[PBEsol] titanium ruthenium arsenide (Ti₅Ru₆As), (001) surface slab, thickness ≈ 13 Å, indices referred to the ordered cell: cell parameter a = 4.286 Å, b-axis length = 6.061 Å, nearest-neighbor distance averaged over all atoms = 2.563 Å, geometric thickness (center to center of the outermost atoms) = 10.92 Å
[r2SCAN] Ca7CuPt2O12 in C2: cell parameter a = 9.145 Å, b-axis length = 9.310 Å, lattice parameter c = 6.487 Å
[r2SCAN] TaCo₂Al intermetallic in Fm3̄m, No. 225, arsenic substituting for cobalt (As_Co), substituted fraction x = 1/16: cell parameter a = 5.960 Å, average of the 8 shortest interatomic distances from the doping site = 2.660 Å, ΔV_atom/V_atom = 1.978 %
[r2SCAN] ScTi₃ intermetallic in Pmmn, No. 59: cell parameter a = 4.707 Å, b-axis length = 6.059 Å, lattice parameter c = 5.285 Å
[r2SCAN] La2AsSb in P4/mmm: cell parameter a = 4.517 Å, lattice parameter c = 6.393 Å, crystal density = 6.041 g/cm³, nearest-neighbor distance averaged over all atoms = 3.194 Å, average distance d_avg from Sb to the 6 nearest atoms = 3.195 Å
[r2SCAN] Y₅AgZn₂ intermetallic in Fmmm, No. 69, lanthanum substituting for yttrium (La_Y) (15-fold site), substituted fraction x = 1/20: cell parameter a = 10.47 Å, b-axis length = 10.46 Å, lattice parameter c = 15.35 Å, average of the 15 shortest interatomic distances from the doping site = 3.606 Å, ΔV_atom/V_atom = 0.828 %
[r2SCAN] Pt₅PdCu₄ intermetallic in P4/mmm, No. 123: cell parameter a = 2.749 Å, lattice parameter c = 18.24 Å, crystal density = 16.09 g/cm³, nearest-neighbor distance averaged over all atoms = 2.647 Å, minimum interatomic distance = 2.635 Å
[PBEsol] CrCo₅ intermetallic in C2/m, No. 12 (remark: doubtful): cell parameter a = 7.736 Å, b-axis length = 3.447 Å, lattice parameter c = 4.890 Å, crystal density = 9.308 g/cm³, nearest-neighbor distance averaged over all atoms = 2.435 Å, β (conventional cell) = 108.4 degrees
[PBEsol] yttrium nickel antimonide (Y₆NiSb₂) in P6̄2m, No. 189, tantalum substituting for yttrium (Ta_Y) (11-fold site), substituted fraction x = 1/18: cell parameter a = 8.159 Å, lattice parameter c = 3.941 Å, average of the 11 shortest interatomic distances from the doping site = 3.291 Å, ΔV_atom/V_atom = -2.572 %
[r2SCAN] hexagonal CdSe, titanium substituting for cadmium (Ti_Cd), with 12.5% titanium: cell parameter a = 4.332 Å, lattice parameter c = 7.058 Å, average of the 4 shortest interatomic distances from the doping site = 2.595 Å, ΔV_atom/V_atom = -0.666 %
[r2SCAN] yttrium scandium aluminum nitride (Y₂Sc₃AlN₆) in C2, No. 5, magnesium substituting for scandium (Mg_Sc) (site 2 of 3), substituted fraction x = 1/12: cell parameter a = 5.640 Å, b-axis length = 9.734 Å, lattice parameter c = 5.626 Å, average of the 6 shortest interatomic distances from the doping site = 2.371 Å, ΔV_atom/V_atom = 0.160 %
[r2SCAN] CaMgCu in P31m, Pt substituting for Cu (next to 3 Ca and 6 Mg), 1 in 18: cell parameter a = 7.464 Å, lattice parameter c = 4.224 Å, average of the 9 shortest interatomic distances from the doping site = 2.849 Å, ΔV_atom/V_atom = -0.122 %
[r2SCAN] Ba4SbBiO in I4mm, S substituting for Sb, 1 in 5: cell parameter a = 5.242 Å, lattice parameter c = 18.74 Å, average of the 9 shortest interatomic distances from the doping site = 3.617 Å, ΔV_atom/V_atom = -1.611 %
[r2SCAN] Sc₃SiTe₂ in C2/m, No. 12, phosphorus substituting for tellurium (P_Te) (site 2 of 3), substituted fraction x = 1/12: cell parameter a = 7.025 Å, b-axis length = 12.10 Å, lattice parameter c = 7.047 Å, average of the 6 shortest interatomic distances from the doping site = 2.765 Å, ΔV_atom/V_atom = -1.650 %
[r2SCAN] rhodium selenide (Rh₃Se₈) in R3̄, No. 148, gallium substituting for rhodium (Ga_Rh), substituted fraction x = 1/9: cell parameter a = 8.607 Å, lattice parameter c = 10.34 Å, average of the 6 shortest interatomic distances from the doping site = 2.609 Å, ΔV_atom/V_atom = 1.231 %
[HSE06] CuInBrI3 in P1, Te substituting for I (site 3 of 3), 1 in 15: cell parameter a = 6.437 Å, b-axis length = 6.619 Å, lattice parameter c = 7.347 Å, average of the 2 shortest interatomic distances from the doping site = 2.617 Å, ΔV_atom/V_atom = -0.758 %
[r2SCAN] Rh₅Al intermetallic in Cmmm, No. 65, zinc substituting for aluminum (Zn_Al), substituted fraction x = 1/6: cell parameter a = 3.790 Å, b-axis length = 11.45 Å, lattice parameter c = 3.786 Å, average of the 12 shortest interatomic distances from the doping site = 2.695 Å, ΔV_atom/V_atom = 0.000 %
[r2SCAN] lithium osmium fluoride (LiOsF₆) in R3̄, No. 148: cell parameter a = 5.053 Å, lattice parameter c = 13.58 Å [experiment: a = 5.106, c = 13.611 Å (299 K, synchrotron powder XRD)]
[PBEsol] A15 Nb3Ge in Pm-3n, K substituting for Nb, 1 in 24: cell parameter a = 5.139 Å, average of the 14 shortest interatomic distances from the doping site = 3.094 Å, ΔV_atom/V_atom = 1.982 %
[r2SCAN] FrScSe2 in P63/mmc, As substituting for Se, 1 in 16: cell parameter a = 4.083 Å, lattice parameter c = 16.74 Å, average of the 3 shortest interatomic distances from the doping site = 2.742 Å, ΔV_atom/V_atom = 0.429 %
[r2SCAN] Sr2Pt6BP in R-3m: cell parameter a = 5.937 Å, lattice parameter c = 17.60 Å
[r2SCAN] Ga4Al4P7As in R3m: cell parameter a = 3.883 Å, lattice parameter c = 76.10 Å
[r2SCAN] indium gallium aluminum antimonide (In₄Ga₃AlSb₈) in Pm, No. 6, zinc substituting for gallium (Zn_Ga) (site 1 of 3), substituted fraction x = 1/6: cell parameter a = 7.751 Å, b-axis length = 4.455 Å, lattice parameter c = 14.76 Å, average of the 4 shortest interatomic distances from the doping site = 2.656 Å, ΔV_atom/V_atom = -0.416 %
[r2SCAN] Y6PdBi2 in P31m: cell parameter a = 8.454 Å, lattice parameter c = 4.157 Å